Simulation summary

1. NaPdPS₄ (I4/mcm): r2SCAN+rVV10 mean atomic volume 23 Å3/atom [measured: volume 23.33 Å³/atom (diffraction)]
2. FeThTe₃ (Cmcm): DFT (r2SCAN) formation energy -0.9 eV per atom
3. Na₂TeI₆ (P-31c): r2SCAN+rVV10 formation energy -0.7 eV per atom
4. MgHfOsSn (F-43m): DFT (r2SCAN) formation energy -0.3 eV per atom
5. Be₂(BF₄)F₃ (C2): DFT (r2SCAN) formation energy -3.3 eV per atom
6. Ge₃Te₂Se (P3m1): DFT (PBE) crystal density 5.74 g/cm³, ΔE vs. competing phases 7 meV/atom, cohesive energy of the solid 3.24 eV per atom
7. MnMo2O7 (P42/m): DFT (PBE) mean atomic volume 37 Å3/atom
8. MgTi(BO₃)₂ (R-3): hybrid DFT (HSE06) net magnetic moment μ 0.0 μB per atom